formula; symmetry; system; functional; remark; result; measured
MoSSe; P-6m2; +1.5% biaxial strain in the (0001) plane, other dimensions held; GW (G₀W₀@PBE); -; calculated VBM–CBM gap 0.8 eV; MoSSe (Janus 1H monolayer, P3m1): optical gap 1.75 eV (monolayer, 77 K, photoluminescence)
Fe2Pt3Ni3; Cmmm; -3% uniaxial strain along [010]; MACE-MPA-0 (machine-learned potential); -; "elastic strain energy 6.964 meV/atom; longitudinal stress in uniaxial tension (+) or compression (−) -5.280 GPa"; -
gamma-Nb4N3; I4/mmm; at 4 GPa; DFT-r2SCAN; -; DOS within ~0.2 eV of EF 0.355 states/eV per atom; -
GeBiSbSe4; Cm, no. 8; -; optB88-vdW; -; E_f -0.3 eV per atom; -
Bi4Sn; I4/mmm; -; PBE+D3; doubtful: the k-mesh, or the interpolation on it, may be too coarse; DOS within ~0.2 eV of EF 0.595 states/eV per atom; -
lead zinc selenide PbZnSe2; P3m1, no. 156; -; PET-MAD-S 1.6+D3(BJ) (machine-learned potential); without LO-TO splitting; ω_max(Γ) 210 cm^-1; -
vanadium mercury oxide V4HgO10; C2/m, no. 12; -; PBE+U; -; volume 14 A^3/atom; -
Se5S; P1, no. 1; under uniaxial strain of -2% in the [001] direction; HSE06@PBE; -; calculated Eg (direct) 1.970 eV; -
Pt2Pd2GeSi3; Pm, no. 6; -; WC; -; DOS within ~0.2 eV of EF 0.245 states/eV per atom; -
Lu-Y-Os-Mg compound LuYOsMg; F-43m, no. 216; -; DFT-PBEsol; without LO-TO splitting; ω_max(Γ) 269 cm^-1; -
monoclinic HfO2; P21/c, no. 14; -; revPBE; -; E_f -3.4 eV per atom; formation enthalpy -1145 kJ/mol, or -3.955 eV/atom (298 K, Barin thermochemical tables)
tungsten titanium vanadium sulfide WTi2VS8; Cmm2, no. 35; -; DFT-PBEsol; -; volume 18 A^3/atom; -
AlB3N4; Imm2, no. 44; at p = 0.5 GPa; PBE+D3(BJ); doubtful; direction-averaged hole mass mh (harmonic mean) 1.125 m_0; -
Ti2IrPtSi4; Pm; -; DFT-PBEsol; -; "lattice constant a 4.646 Å; length of lattice vector b 3.810 Å; unit-cell parameter c 6.410 Å; crystallographic density Dx 8.714 g/cm³; mean nearest-neighbor separation 2.393 Å; conventional unit-cell parameter β 91.03 deg"; -
tantalum tungsten molybdenum selenide TaW2MoSe8; P-6m2, no. 187; -; DFT (LDA); -; DOS within ~0.4 eV of EF 0.203 states/eV per atom; -
rhombohedral CrBr3; -; under uniaxial strain of -1% in the [1-100] direction; rev-vdW-DF2; -; volume 26 A^3/atom; unstrained CrBr3 (R-3): volume 25.74 Å³/atom (diffraction)